DFT results

PuBr3 (plutonium(III) bromide) (Cmcm, #63), cadmium dopant on a plutonium site, 1 out of 6 by rVV10+SOC (remark: doubtful) → N(E) within ~0.4 eV of EF 1.041 states/eV per atom
CuCr2O4 (I41/amd), Ni substituting for Cu, 1 in 4 by r2SCAN (remark: doubtful: the run may have ended in a false, metastable or unconverged electronic or spin state) → total spin moment per cell 23.14 Bohr magnetons
TiPdSi (Pnma) by r2SCAN → unit-cell edge length a 6.334 Å, unit-cell edge length b 3.771 Å, c-axis length 7.385 Å; vs experimental value: a = 6.324, b = 3.779, c = 7.394 Å (quoted from experiment, on the paper's own axes)
CaSc4Ni5 (P4/mmm) by HSE06 → theoretical E_gap 0.00 eV
Hg4S2SeTe (Amm2, #38) by Stillinger-Weber (force field) → elastic-constant Debye temperature TD 169.9 K
lanthanum rhodium silicide (LaRh2Si2) (I4/mmm, #139), (100) facet, d_slab = 6.1 Å by N12 → work function Φ 3.58 eV
Zr3IrGa5 (P31m), neutral Ir-on-Zr antisite, 27-atom cell, from the pure elements by HSE06 (remark: doubtful: it includes the strain energy of another functional's geometry) → formation enthalpy 2.44 eV
F4H2K3Sc (C2/m, #12) by GW (G₀W₀@r2SCAN) → theoretical E_gap 7.88 eV
magnesium cadmium zinc oxide (MgCd3Zn2O6) (Cm, #8), gallium dopant on a cadmium site (site 1 of 3), 1 out of 6 by HSE06 → theoretical largest spacing between adjacent energy levels near the Fermi level 1.448 eV, theoretical E_gap (HOMO-LUMO) 0.000 eV
magnesium silver indium selenide (MgAgInSe3) (Cm, #8), (010) facet, d_slab = 4.2 Å by TASK → VBM depth below vacuum 5.85 eV
Al4Co4Ru2TiW (Pmm2, #25) by r2SCAN → formation enthalpy -0.50 eV atom⁻¹
cadmium mercury zinc telluride (CdHgZnTe3) (P3m1, #156) by HISS → theoretical largest spacing between adjacent energy levels near the Fermi level 1.207 eV, theoretical E_gap (HOMO-LUMO) 1.207 eV
Zr3Ni (Cmcm), Zn substituting for Ni, 1 in 6 by r2SCAN → unit-cell edge length a 3.263 Å, unit-cell edge length b 10.79 Å, c-axis length 9.167 Å, average distance from the impurity site to the 6 nearest atoms 2.751 Å, relative change in volume per atom 1.274 %
YSc2Sb3 (I4/mmm), (100) surface, 6.3 Å film by LDA → theoretical E_gap 0.00 eV
hexagonal GeSb4Te7 (P-3m1), Pd substituting for Sb (site 2 of 2), 1 in 16 by r2SCAN+rVV10 (remark: doubtful: the moment doesn't fit the electron count, so bands are partly filled on this k-mesh) → theoretical E_gap (HOMO-LUMO) 0.000 eV
(110)-oriented intermetallic Ir2Ni surface (I4/mmm, #139), d_slab = 9.5 Å by r2SCAN → surface energy 2.91 J/m2
In6Ga2Te5SeS2 (Cm) by r2SCAN+D3(BJ) (remark: doubtful: it includes the strain energy of another functional's geometry) → formation enthalpy -0.50 eV atom⁻¹
(110)-oriented intermetallic WFe2Al surface (P4/mmm, #123), d_slab = 12.1 Å by HSEsol → N(E) within ~0.2 eV of EF 0.374 states/eV per atom
L12 TiAl3 (Pm-3m), Sn substituting for Ti, 1 in 8 by r2SCAN → substitution energy E_sub 3.58 eV
intermetallic ZrHfTa3Co (I4/mmm, #139) by PBEsol → ρ 13.81 g/cm3, mean distance to the closest neighbouring atom 2.780 Å, unit-cell edge length a 4.530 Å, c-axis length 20.42 Å, mean separation ⟨d⟩ between hafnium and its 12 closest neighbors 2.909 Å, mean separation ⟨d⟩ between tantalum and its 12 closest neighbors 2.968 Å
tantalum vanadium silicide (TaVSi) (Pnma, #62) by HSE12s → N(E) within ~0.4 eV of EF 0.295 states/eV per atom
iron palladium selenide (FePd2Se2) (Ibam, #72) by PET-OMat-S (machine-learned potential) → mean atomic volume 16.1 A^3/atom
cesium potassium iridium fluoride (Cs2KIrF6) (Fm-3m, #225), cadmium dopant on an iridium site, 1 out of 4 by r2SCAN (remark: doubtful: the run may have ended in a false, metastable or unconverged electronic or spin state) → theoretical largest spacing between adjacent energy levels near the Fermi level 2.992 eV, theoretical E_gap (HOMO-LUMO) 0.000 eV
(11-20)-oriented intermetallic FeCo3Ni3 surface (R3m, #160), d_slab = 3.7 Å by optPBE-vdW → N(E) within ~0.2 eV of EF 1.433 states/eV per atom, near-EF spin polarization -76.10 %, largest single-site spin moment (m_max) 2.828 Bohr magnetons